Calculated properties

Within DFT-PBE, the neutral P vacancy in CuPt-ordered Ga2PAs (28-atom cell) (remark: doubtful) is found to have a net spin magnetic moment per cell of 0.000 μB and a maximum spin magnetic moment on a single atom of 0.000 μB.
Sn5Si3Ge2 [#160] was studied in GFN1-xTB (tight binding), where its formation energy referenced to the R3m phases of SnGe and SnSi equals -21.51 meV atom⁻¹.
rock-salt PbSe [Fm-3m] was studied in PET-MAD-S 1.6 (machine-learned potential), where its volume equals 30 A^3/atom. Experimentally, it has a volume of 28.45 Å³/atom (120 K, diffraction).
Within DFT (LDA), NbW2C2N [#156] is found to have a lattice parameter a of 2.902 Å and a cell parameter along the c axis of 8.502 Å.
Within HSE06@PBE, the cubic BN(110) surface (6.4 Å film) is found to have a conduction band minimum below the vacuum level of 3.8 eV. In the lab, BN (cubic, F-43m) shows an electron affinity of -0.3 eV.
Within PBEsol+D3, a sheet of BiSbS3 [Cm] (2 layers) is found to have a calculated Eg of 0.8 eV.
Ga incorporated on the Ti sublattice in TiSi2O6 [#5] (1 in 4) was studied in DFT-PBEsol, where its substitution energy E_sub equals 6.2 eV.
C15 HfZn2 was studied in DFT-PBEsol (remark: doubtful), where its DOS near EF (about ±0.4 eV) equals 0.905 states/eV per atom.
Within DFT (LDA), the (100) surface of Ge4S3Se5 [C2] (5.1 Å film) is found to have a conduction band minimum below the vacuum level of 4.8 eV.
Within DFT-PBEsol, Ta incorporated on the Nb sublattice in NbS [#187] (12.5% Ta) is found to have a DOS near EF (about ±0.4 eV) of 0.578 states/eV per atom.
A nanosheet of CdI2-type FeBr2 [#164] (2 layers) was studied in DFT-PBE, where its WF equals 5.1 eV.
Within PBE+rVV10L, the (100) surface of CdZn2S3 [I-4m2] (3.9 Å film) is found to have a conduction band minimum below the vacuum level of 3.6 eV.
Within DFT-PBE, TiTaSi4 [#22] is found to have a lattice parameter a of 4.819 Å, a b-axis lattice constant of 8.335 Å, a cell parameter along the c axis of 8.645 Å, a crystal density of 6.526 g/cm3, an average distance from each atom to its closest neighbor of 2.553 Å and a separation of the closest pair of atoms of 2.533 Å.
A (001)-oriented film of CoPt (about 9 Å thick ({311} on the underlying cubic axes)) was studied in DFT-r2SCAN, where its DOS near EF (about ±0.2 eV) equals 0.832 states/eV per atom, its spin polarization near the Fermi level equals -70.06 % and its maximum spin magnetic moment on a single atom equals 2.198 μB.
orthorhombic MnP was studied in DFT-PBE, where its DOS near EF (about ±0.2 eV) equals 0.516 states/eV per atom, its spin polarization near the Fermi level equals -49.23 % and its maximum spin magnetic moment on a single atom equals 1.478 μB. Measurements on it find an ordered moment of 1.3 μB (for Mn).
Within DFT-PBEsol, MnP-type NiSi [#62] is found to have a lattice parameter a of 5.119 Å, a b-axis lattice constant of 3.350 Å and a cell parameter along the c axis of 5.508 Å. As measured, it has a = 5.186, b = 3.331, c = 5.625 Å (powder X-ray diffraction, on the paper's own axes).
Within DFT-PBEsol, HfTa2NbC4 [#12] is found to have a Debye temperature (elastic) of 614.8 K.
Na2ClF [#123] was studied in optB88-vdW, where its calculated Eg equals 5.3 eV.
SiGe5N8 [#82] was studied in PET-OMAD-S+D3(BJ) (machine-learned potential), where its GH equals 102.1 GPa, its Hill Young's modulus EH equals 262.6 GPa, its highest zone-center phonon frequency of the computed cell equals 879.4 cm-1, its formation energy referenced to the I-43d phases of Si3N4 and Ge3N4 equals 3.210 meV atom⁻¹, its isotropic Poisson ratio (VRH) equals 0.286 and its empirically estimated Vickers hardness equals 15.42 GPa.
Within DFT-PBEsol, Ba5CdO6 [#47] is found to have a CBM effective mass of 0.44 m_0.
The neutral Pt vacancy (next to 2 S and 4 Se) in SnPt3SSe7 [#6] (24-atom cell) was studied in PBE+D3(BJ), where its DOS near EF (about ±0.4 eV) equals 0.333 states/eV per atom.
HfZr2CN2 [#164] was studied in DFT-PBEsol (remark: without LO-TO splitting), where its highest phonon wavenumber at q = 0 (without LO–TO splitting) equals 598 cm-1.
A (100)-oriented film of SrCdGeTe4 (about 13 Å thick (on the ordered crystal's own axes)) was studied in DFT (LDA), where its conduction band minimum below the vacuum level equals 5.0 eV.
Within DFT (LDA), a sheet of scacchite (MnCl2) [R-3m] (3 layers) (remark: not the ground state) is found to have a maximum spin magnetic moment on a single atom of 4.301 μB.
Within DFT-PBEsol, the (11-20) surface of Ga5P2As3 [R3m] (3.9 Å film) is found to have a conduction band minimum below the vacuum level of 3.8 eV.
Within DFT-PBEsol, Au at a substitutional site in Ni (1 in 27) is found to have a DOS near EF (about ±0.4 eV) of 1.476 states/eV per atom, a spin polarization near the Fermi level of -70.51 %, a net spin magnetic moment per cell of 17.05 μB and a maximum spin magnetic moment on a single atom of 0.714 μB.
the anatase-type ZrO2(001) surface (8.0 Å film) was studied in HSE06@PBE, where its conduction band minimum below the vacuum level equals 1.9 eV. As measured, ZrO2 (phase not stated) has an electron affinity of 2.5 eV.
Within DFT-PBEsol, the α′-Ga2S3(010) surface [#9] (12.8 Å film) is found to have a surface energy σ of 0.5 J/m^2.
Within DFT (LDA), the neutral Te vacancy in PdPTe [#8] (24-atom cell) is found to have an avg. 1NN radial relaxation around the defect (+ outward, − inward) of -0.008 Å and a maximum atomic displacement in the host lattice of 0.226 Å.
Within HSE06@PBE, a neutral Cd interstitial in ZnCd3S4 [P-43m] (32-atom cell) is found to have a calculated largest energy gap near the Fermi level of 1.376 eV and a calculated occupied-unoccupied gap of 1.376 eV.
Sb substituting for S (site 1 of 4) in NbMo3S8 [Pmm2] (1 in 16) was studied in GFN1-xTB (tight binding), where its DOS near EF (about ±0.4 eV) equals 0.380 states/eV per atom.
The (100) surface of In4GaAs5 [Imm2] (4.3 Å film) was studied in DFT-PBE, where its conduction band minimum below the vacuum level equals 3.6 eV.